When ZrVSnSe6 [P3m1] is calculated with DFT (LDA), the net moment is 0.1 μB/atom.
We ran PBEsol+U on K3MnO4 [I-42m] and found that its net moment is 0.2 μB/atom.
We ran DFT-r2SCAN on GeMn3NiO7 [P63] and found that its net moment is 1.2 μB/atom.
When Cu₂Cr₄CN [No. 25] (uniaxially strained by +1.5% along [001], zero transverse strain) is calculated with DFT-r2SCAN (remark: doubtful), the net moment is 0.6 μB/atom.
When TiVCr2N4 [Pmm2] (at 4.5 GPa) is calculated with DFT-HSE06 (remark: doubtful), the net moment is 0.4 μB/atom.
We ran DFT-PBEsol on PtFe₃ [No. 123] and found that its net moment is 2.2 μB/atom. Experiment gives PtFe3 (Cu3Au type, Pm-3m) a saturation moment per atom of 2.24 μB (0 K, ordered state).
When Fe₂Bi₃ScO₉ [No. 12] is calculated with DFT-HSE06, the net moment is 0.7 μB/atom.
When FeMn5 [P4/mmm] (on the lattice of FeNi5) is calculated with DFT-r2SCAN (remark: doubtful: the cells may be in different spin or electronic states, so their differences needn't come from the stated change), the net moment is 1.7 μB/atom.
We ran DFT-HSE06 on NiCo₁₀Fe [No. 25] (under an applied pressure of 20 GPa) and found that its net moment is 1.8 μB/atom.
We ran DFT-PBEsol on Fe9Ge [C2/m] (+1.6% uniaxial strain along [001]) and found that its net moment is 2.0 μB/atom.
We ran vdW-DF-cx on Pb₂Mn₂Ba [No. 139] (same cell size and shape as BaMn₂Sn₂) and found that its net moment is 0.0 μB/atom.
When PbCoMn₂ [No. 216] (same cell size and shape as Mn₂CoGe) is calculated with rev-vdW-DF2+SOC (remark: doubtful), the net moment is 0.8 μB/atom.
We ran r2SCAN+D3(BJ) on Hf4VS9Te [P3m1] (on the lattice of Hf4ZrS9Te) and found that its net moment is 0.1 μB/atom.
When hcp Fe [P63/mmc] (spins parallel) is calculated with DFT-r2SCAN (remark: doubtful: it relaxed to a cell whose proportions differ from the given one's by over 8%), the net moment is 2.8 μB/atom. Measurements on Fe (bcc, Im-3m) find a saturation moment per atom of 2.2 μB.
We ran HSE03 on layered LiCrO2 [R-3m] (+0.8% uniaxial strain along [0001]) (remark: not the ground state) and found that its net moment is 0.8 μB/atom.
When Ni₅Pu [No. 191] is calculated with r2SCAN+SOC (remark: doubtful: the run may have ended in a false, metastable or unconverged electronic or spin state), the net moment is 1.0 μB/atom.
We ran DFT-r2SCAN on Au₂Cr [No. 62] (under an applied pressure of 3 GPa) and found that its net moment is 0.0 μB/atom.
When UAs [Pm-3m] is calculated with DFT-HSE06, the net moment is 1.5 μB/atom.
When Au₂U [No. 65] is calculated with AM05+SOC, the net moment is 0.0 μB/atom.
We ran PBEsol+SOC on beta-O [No. 166] and found that its net moment is 1.0 μB/atom.
We ran MVS on Mn₅Hf₄Y [No. 123] and found that its net moment is 1.3 μB/atom.
We ran DFT-PBEsol on RhRbCs₃O₄ [No. 8] (applied [010]–[100] shear of +1.8%) and found that its net moment is 0.3 μB/atom.
When B20-type MnGe (under uniaxial strain of -1.5% in the [001] direction) is calculated with DFT-PBEsol, the net moment is 0.9 μB/atom. Experimentally, unstrained MnGe (cubic B20 (FeSi type), P213) has a saturation moment per atom of 1 μB (ceramic, high-field magnetisation).
We ran DFT-r2SCAN on Fe₃O₄ [No. 63] (remark: not the ground state) and found that its net moment is 2.0 μB/atom. In experiments on Fe3O4 (magnetite), the saturation moment per atom is 0.586 μB (saturation moment per formula unit, 0 K).
We ran BLYP on FeRbO₆I [No. 149] (under an applied pressure of 20 GPa) and found that its net moment is 0.2 μB/atom.
When CrC [Fm-3m] (-3% biaxial strain in the (001) plane, other dimensions held) is calculated with AM05, the net moment is 0.0 μB/atom.
We ran DFT (LDA) on full-Heusler Fe₂MnSi (-1.5% equibiaxial strain in (001)) and found that its net moment is 0.7 μB/atom. In the lab, unstrained Fe2MnSi (Fm-3m) shows a saturation moment per atom of 0.4625 μB (2 K, spontaneous magnetization).
When CrIrBa₂O₆ [No. 225] is calculated with PBE+U, the net moment is 0.1 μB/atom.
We ran HSE12 on Ni₄Mn [No. 87] and found that its net moment is 1.4 μB/atom. In the lab, Ni0.8Mn0.2 (alloy) shows a saturation moment per atom of 0.43 μB (96 K, at elevated temperature, not extrapolated to 0 K, magnetization).
When Cu₂UP₂O₁₀ [No. 12] is calculated with BEEF-vdW, the net moment is 0.0 μB/atom.
When Fe3SiO [Cmcm] is calculated with DFT-PBEsol, the net moment is 1.2 μB/atom.
We ran LAK on Mn₅TiGe₂ [No. 115] (under an applied pressure of 12 GPa) (remark: doubtful) and found that its net moment is 1.3 μB/atom.